First-principles data

Compound; Space group; Theory; Volume [Å³/atom]; measured
hafnium ruthenium phosphide (HfRuP); P-62m; r²SCAN; 14.9; -
sodium nickel cobalt oxide (Na3Ni2CoO6); C2/m; r²SCAN; 9.6; -
VLi6Cl8 Suzuki phase; -; GGA-PBE; 18.4; volume 18.18 Å³/atom (diffraction)
MnSr2SiF2; P6_3/mmc; r²SCAN; 20.9; -
Ti2CsO3N; P-1; r2SCAN+rVV10; 15.6; -
La3Ir2; R-3; r²SCAN; 26.7; -
thorium ruthenium iridium boride (Th2Ru3Ir3B4); Cmmm; r²SCAN; 13.6; -
Fe9Mn3B2P4; P-62m; GGA-PBE; 10.7; -
thallium cadmium tin selenide (Tl2CdSnSe4); I-42m; HSEsol; 27.4; -
niobium manganese gallium germanide (NbMn6Ga2Ge4); P6/mmm; r²SCAN; 14.1; -
intermetallic EuIr2Ga2; I4/mmm; r²SCAN; 18.5; -
defect chalcopyrite Ga2HgS4; -; r²SCAN; 22.9; volume 22.21 Å³/atom (diffraction)
intermetallic Mg7ZrAu8; Pm-3m; r²SCAN; 17.9; -
Tl4BaSI4; I4/mmm; r²SCAN; 41.1; -
intermetallic ZrAu4; I4/m; GGA-PBE; 18.4; -
Ba3C2Te2; P-3m1; r²SCAN; 35.0; -
iron tantalum oxide (Fe3TaO6); P1; r2SCAN+U; 11.0; -
intermetallic LiNi4In; F-43m; GGA-PBEsol; 12.5; -
Ni2K2Te2F; I4/mmm; r2SCAN+rVV10; 23.3; -
lithium nickel oxide (LiNiO2); P2_1/c; r²SCAN; 8.3; -
cesium sodium copper sulfide (CsNaCu6S4); R3m; r²SCAN; 26.2; -
calcium magnesium germanide (CaMgGe); Pnma; r²SCAN; 23.1; -
intermetallic VOs2; P-6; r²SCAN; 13.9; -
lutetium palladium silicide (LuPd2Si); Pnma; GGA-PBE; 17.2; -